compound  space group  functional  remark  result  experiment
lacunar spinel GaV4Se8  F-43m  PBE  -  lattice constant a 10.236 Å  a = 10.135 Å (diffraction)
intermetallic HoPt₃  Pm3̄m, #221  optB88-vdW  -  lattice constant a 4.111 Å  a = 4.058 Å (diffraction)
lithium iron phosphate  Pnma, #62  r2SCAN  -  lattice constant a 10.291 Å; lattice parameter b 5.991 Å; c 4.675 Å  a = 10.336, b = 6.006, c = 4.693 Å (293 K, diffraction, on the paper's own axes)
FeSi-type rhenium monosilicide  -  BEEF-vdW  -  lattice constant a 4.794 Å  a = 4.775 Å (powder)
intermetallic Ni₃Sn₄  C2/m, #12  optB88-vdW  -  lattice constant a 12.337 Å; lattice parameter b 4.082 Å; c 5.278 Å; β angle 104.62 °  a = 12.214, b = 4.06, c = 5.219 Å (diffraction, on the paper's own axes)
cobalt titanium silicide (Co₂TiSi)  Fm3̄m, #225  r2SCAN  -  lattice constant a 5.714 Å  a = 5.77 Å
GdB6  Pm-3m  B3LYP  -  lattice constant a 4.111 Å  a = 4.107 Å (300 K, X-ray diffraction)
fluorite-type CoSi2  Fm-3m  r2SCAN-L  -  lattice constant a 5.334 Å  a = 5.36 Å (fluorite, 298 K)
YAB (YAl3(BO3)4)  R32  PBE  -  lattice constant a 9.359 Å; c 7.315 Å  a = 9.287 Å
barium lanthanum indium sulfide (BaLa₂In₂S₇)  Pbam, #55  B3LYP  -  lattice constant a 11.916 Å; lattice parameter b 12.776 Å; c 4.119 Å  -
iron chromite  Fd3̄m, #227  optB86b-vdW  -  lattice constant a 8.321 Å  a = 8.37 Å (H1_1 (spinel type), diffraction)
Ba₃P₃O₁₀Cl  Pca2₁, #29  RPBE  -  lattice constant a 14.760 Å; lattice parameter b 5.766 Å; c 14.655 Å  a = 14.277, b = 5.597, c = 14.159 Å (293 K, diffraction, on the paper's own axes)
cubic Laves phase YFe₂  -  r2SCAN  -  lattice constant a 7.364 Å  a = 7.372 Å
pentatitanium trisilicide  P6₃/mcm, #193  r2SCAN  -  lattice constant a 7.445 Å; c 5.112 Å  a = 7.47 Å (hP16)
SrHI₃O₉  P2₁/c, #14  BLYP  it relaxed far from the starting structure  lattice constant a 7.412 Å; lattice parameter b 16.935 Å; c 7.709 Å; β angle 91.54 °  -
L12 Mn3Ir  Pm-3m  PBE  -  lattice constant a 3.686 Å  a = 3.82 Å (cubic, paramagnetic state)
calcium tantalum oxynitride  Pmc2₁, #26  optB86b-vdW  -  lattice constant a 7.795 Å; lattice parameter b 5.553 Å; c 5.672 Å  -
tetragonal spinel LiZnNbO4  P4322  BLYP  -  lattice constant a 6.196 Å; c 8.555 Å  a = 6.08, c = 8.399 Å (diffraction)
Rb₄Ge(P₂S₆)₂  C2/c, #15  r2SCAN+D4  -  lattice constant a 12.283 Å; lattice parameter b 8.056 Å; c 23.639 Å; β angle 100.44 °  -
MnWO4  P2/c  r2SCAN+D3  D3 may have made this false  lattice constant a 4.759 Å; lattice parameter b 5.723 Å; c 4.971 Å; β angle 91.01 °  a = 4.824, b = 5.75, c = 4.99 Å (on the paper's own axes)
cubic Laves phase LaPt₂  -  LAK  -  lattice constant a 7.948 Å  a = 7.755 Å (diffraction)
thallium bismuth sulfide  R3̄m, #166  PBEsol  -  lattice constant a 4.084 Å; c 21.740 Å  a = 4.1, c = 21.9 Å (x-ray diffraction)
Na₂Ga₂GeS₆  Fdd2, #43  r2SCAN+D3  -  lattice constant a 12.579 Å; lattice parameter b 22.440 Å; c 7.191 Å  a = 12.405, b = 22.73, c = 7.274 Å (single crystal, 293 K, single-crystal X-ray diffraction, on the paper's own axes)
beta-NbPt₃  -  BEEF-vdW  -  lattice constant a 4.951 Å; lattice parameter b 5.628 Å; c 9.438 Å; β angle 100.62 °  b = 5.537 Å (on the paper's own axes)
C40 chromium disilicide  -  vdW-DF2  -  lattice constant a 4.493 Å; c 6.443 Å  a = 4.422 Å
wurtzite zinc sulfide  P6₃mc, #186  HSE06  -  lattice constant a 3.833 Å; c 6.277 Å  a = 3.82, c = 6.26 Å (wurtzite 2H, synthetic)
intermetallic Co₂TiGa  Fm3̄m, #225  vdW-DF2  -  lattice constant a 5.958 Å  a = 5.848 Å (L2_1)
lithium metasilicate  Cmc2₁, #36  rVV10  -  lattice constant a 9.395 Å; lattice parameter b 5.393 Å; c 4.723 Å  a = 9.36, b = 5.395, c = 4.675 Å (diffraction, on the paper's own axes)
Bi12TiO20  I23  SCAN  -  lattice constant a 10.177 Å  a = 10.174 Å (sillenite, single crystal)
Pb₂V₂O₅(SeO₃)₂  P1̄, #2  r2SCANh  -  lattice constant a 6.859 Å; lattice parameter b 7.178 Å; c 9.850 Å; α 96.70 °; β angle 93.66 °; unit-cell parameter γ 95.66 °  -
rocksalt silver chloride  -  vdW-DF3-opt2  -  lattice constant a 5.512 Å  a = 5.514 Å (single crystal)
perovskite rubidium cobalt fluoride  -  PBEsol  -  lattice constant a 4.087 Å  a = 4.141 Å (cubic perovskite, 298 K)